First-principles data

BEEF-vdW gives trigonal NbReSe2Te2 (space group P3m1, trigonal) a net magnetic moment μ of 0.0 μ_B/atom.
HSE06 predicts that tetragonal LiY2AuO2Te2 (space group P-4m2, tetragonal) (+1.6% uniaxial strain along [100]) has a lattice parameter c of 9.655 angstrom, a calculated density of 7.001 g/cm^3, an average nearest-neighbor distance of 2.527 angstrom, a d_min(Li–first shell) of 2.800 angstrom, a first-shell Li bond distance (max.) of 2.867 angstrom and an average strain perpendicular to the loading direction of -0.444 %.
MS2 predicts that cubic Sc2AlTl (space group Fm-3m, cubic) has a volume per atom of 21 A^3/atom.
HSE06 gives BaGa2O4 (space group P21) an E_f of -2.3 eV atom⁻¹.
r2SCAN+rVV10 gives orthorhombic Ag2GeTe2O (space group Cmc21, orthorhombic) a calculated E_g (direct) of 0.554 eV.
PET-OMAD-S (machine-learned potential) predicts that rhombohedral In2Ga2PAs3 (space group R3m, rhombohedral) (at 2 GPa) has a lowest Γ-point phonon frequency excluding acoustic modes (imaginary reported as negative) of 33.83 1/cm.
PET-MAD-S 1.6 (machine-learned potential) gives trigonal GaAl2As3 (space group P3m1, trigonal) (+1% biaxial strain in the (10-10) plane) a strain-induced change in total energy of 2.090 meV/atom and a mean in-plane stress (negative in compression) of 1.399 GPa.
r2SCAN+D4 predicts that hexagonal Sb2Te (space group P-3m1) (-0.75% biaxial strain in the (10-10) plane) has a near-Fermi-level density of states (DOS, window half-width ≈ 0.2 eV) of 0.076 states/eV per atom.
PET-OMat-S+D3(BJ) (machine-learned potential) gives orthorhombic ordered Ga0.2Sc0.8N (space group Imm2, orthorhombic) a volume per atom of 14 A^3/atom.
vdW-DF2 gives tetragonal BSi2Sb (space group I-42d, tetragonal) (on the lattice of BSi2As) a near-Fermi-level density of states (DOS, window half-width ≈ 0.2 eV) of 0.040 states/eV per atom.
LDA predicts that rhombohedral BaPd4O8 (space group R-3m, rhombohedral) has an E_f of -1.2 eV atom⁻¹.
r2SCAN gives NbPd2P2 (space group P-3m1) a near-Fermi-level density of states (DOS, window half-width ≈ 0.2 eV) of 0.519 states/eV per atom, an intraband plasma frequency ω_p (isotropic average) of 4.989 eV, an unscreened plasma energy in the basal plane of 4.680 eV, an intraband plasma energy for polarisation parallel to the c axis of 5.557 eV, a bulk resistivity × MFP, directional mean of 11.51 10⁻¹⁶ Ω m² and a basal-plane ρλ of 12.86 10⁻¹⁶ Ω m².
PBEsol predicts that CoPt2Ni (space group P2/m) (+1.2% biaxial strain in the (001) plane) has a volume per atom of 13 A^3/atom.
Measurements on Cu2SiSe3 (β, monoclinic, Cc) at ambient pressure find a density of 5.237 g/cm³ (X-ray density). r2SCAN gives orthorhombic Cu2SiSe3 (space group Imm2, orthorhombic) (at 2 GPa) an a-axis length of 3.851 angstrom, a unit cell dimension b of 11.45 angstrom, a lattice parameter c of 5.490 angstrom, a calculated density of 5.377 g/cm^3, an average nearest-neighbor distance of 2.309 angstrom and a d_min(Si–first shell) of 2.246 angstrom.
optPBE-vdW gives hexagonal Zr2Zn2GaSn (space group P-6m2, hexagonal) (on the lattice of Zr2Zn2GaAl) a near-Fermi-level density of states (DOS, window half-width ≈ 0.2 eV) of 0.299 states/eV per atom.
r2SCAN+D3(BJ) gives monoclinic Au2Al2SeS3 (space group Pm, monoclinic) a volume per atom of 23 A^3/atom.
TM predicts that Hf3BN2 (space group Immm) (-2.25% biaxial strain in the (001) plane) has a near-Fermi-level density of states (DOS, window half-width ≈ 0.2 eV) of 0.246 states/eV per atom, a strain-induced change in total energy of 22.03 meV/atom and a mean in-plane stress (negative in compression) of -13.14 GPa.
ωB97X gives GaAl3N3P (space group Amm2) (remark: doubtful: the cell isn't fully relaxed) a volume per atom of 13 A^3/atom.
MACE-MPA-0 (machine-learned potential) predicts that tetragonal Cd4SnTe5 (space group I4/mmm, tetragonal) has a single-crystal elastic constant C44 of 16.27 GPa, a ν (Hill average) of 0.301, a longitudinal sound velocity v_l (polycrystalline) of 3.153 km/s, a v_t (polycrystal) of 1.681 km/s and an elastic-constant Debye temperature T_D of 180.7 K.
SevenNet-0 (machine-learned potential) predicts that CoNiSn4 (space group P4/mmm) has a bulk modulus B of 86 GPa.
MACE-MPA-0 (machine-learned potential) predicts that tetragonal PbGe9 (space group I-4m2, tetragonal) has a bulk modulus B of 61 GPa.
When AgGaSSe (alloy, I-42d) is measured, the band gap is 2.33 eV (nanostructure, UV-vis absorption edge extrapolation). HSE06 predicts that orthorhombic AgGaSSe (space group I212121, orthorhombic) (on the lattice of AgInSSe) has a calculated energy gap of 1.5 eV.
HISS+SOC gives monoclinic In3GaSeS3 (space group Pm, monoclinic) a calculated E_g (direct) of 2.963 eV, a hole effective mass (harmonic mean over directions) of 0.684 m0, a Hill-averaged shear modulus G_H of 17.14 GPa, a Young's modulus (Voigt–Reuss–Hill average) of 40.60 GPa, a ν (Hill average) of 0.184 and a longitudinal sound velocity v_l (polycrystalline) of 3.022 km/s.
MACE-MPA-0 (machine-learned potential) predicts that rhombohedral ZnB2SiO6 (space group R-3, rhombohedral) has a bulk modulus B of 178 GPa.
AM05 predicts that YHfNi4Ga2 (space group P-6m2) has a volume per atom of 15 A^3/atom.
HSE06 predicts that In4GaP3As2 (space group Imm2) (remark: doubtful: it includes the strain energy of another functional's geometry) has an E_f of -0.4 eV atom⁻¹.
HSE06 predicts that trigonal In3AlAs2Sb2 (space group P3m1, trigonal) has a volume per atom of 30 A^3/atom.
LDA gives orthorhombic In2AlGaNSb3 (space group Pmm2, orthorhombic) a Γ-point frequency of the computational cell's topmost phonon branch of 498.1 1/cm.
LDA (VWN) predicts that tetragonal RuIrGa2 (space group P4/mmm, tetragonal) (remark: doubtful: the average over energy may be far from the value at the Fermi level itself, and can even change the other way) has a near-Fermi-level density of states (DOS, window half-width ≈ 0.2 eV) of 0.466 states/eV per atom.
optB86b-vdW predicts that orthorhombic discandium carbide (space group Pnnm, orthorhombic) has a near-Fermi-level density of states (DOS, window half-width ≈ 0.2 eV) of 1.026 states/eV per atom.
PBEsol predicts that hexagonal SrPt3Ga2 (space group P6/mmm, hexagonal) has a bulk modulus B of 144 GPa.
r2SCAN gives tetragonal Cs2RhClBr5 (space group I4mm, tetragonal) a volume per atom of 34 A^3/atom.